Calculated properties

Al2CoCu (P4/mmm, tetragonal) by PBEsol -> mean atomic volume 12.1 Å³/atom
cubic CdF2, (111)-plane biaxial strain: +1.6% by GW (G₀W₀@LDA) -> theoretical VBM–CBM gap 5.56 eV [expt.: unstrained CdF2 (Fm-3m): band gap 8.0 eV (approximate)]
LiMnO2 (P-1, triclinic) by HSE06 -> largest atomic spin magnetic moment 3.714 μB [expt.: LiMnO2 (Pmmn): ordered moment 3.69 μB (for Mn, at 11 K, by neutron diffraction, on a powder)]
Pd8Ge3Si5 (Cm, monoclinic) by PET-OMat-S (machine-learned potential) -> mean atomic volume 15.7 Å³/atom
HfGeO4 (P21212, orthorhombic) by MACE-MPA-0+D3(BJ) (machine-learned potential) (remark: without LO-TO splitting) -> ω_max(Γ) 756 cm-1
InGaAlP3 (P3m1, trigonal), at the lattice parameters of InGaAlAs3 by PBEsol -> elastic stiffness constant C33 114.5 GPa, elastic stiffness constant C44 32.44 GPa, Poisson's ratio (Voigt–Reuss–Hill average) 0.169, polycrystalline longitudinal sound velocity 5.271 km s⁻¹, transverse elastic wave velocity in the polycrystal 3.327 km s⁻¹, Debye temperature from elastic constants 374.8 K
TiCoNiSi6 (I4mm, tetragonal), +4.5% strain applied along the [100] axis by PBE (remark: doubtful: the k-mesh, or the interpolation on it, may be too coarse) -> density of states within about 0.2 eV of the Fermi energy 0.359 states/eV per atom
Be2RuPt (P4/mmm, tetragonal), under an applied pressure of 4 GPa by PBEsol -> volume change -1.608 %
Mg3Cd2O5 (I4/mmm, tetragonal) by PBEsol -> formation energy per atom -1.98 eV/atom
MgZn5S6 (P3m1, trigonal) by PBE+D3 -> formation energy per atom -1.00 eV/atom
Sn4PbGe3 (Pm, monoclinic) by MACE-MPA-0 (machine-learned potential) -> arithmetic mean of the Voigt and Reuss shear moduli 12.26 GPa, polycrystalline Young's modulus (Hill) 32.99 GPa
Sm-type Li by MEAM (force field) -> mean atomic volume 21.3 Å³/atom [expt.: volume 21.06 Å³/atom (20 K, diffraction)]
LuFe6GaGe5 (P-6m2, hexagonal) by PBE -> lattice parameter along the a axis 5.038 Å, length of lattice vector c 8.175 Å
IrPtCu9Al (Imm2, orthorhombic), (001)-plane biaxial strain: -3% by MACE-MPA-0 (machine-learned potential) -> strain energy 9.229 meV/atom, mean biaxial stress (tension positive) -4.396 GPa
PbHgSSe (P4/mmm, tetragonal) by PBEsol -> Debye temperature from elastic constants 186.8 K
TaNbSe2S2I4, atomically thin sheet, uniaxial ΔL/L0 = +0.75% along the in-plane direction orthogonal to a shortest lattice vector by PBEsol (remark: doubtful) -> hole effective mass mh* harmonically averaged over directions 1.473 m₀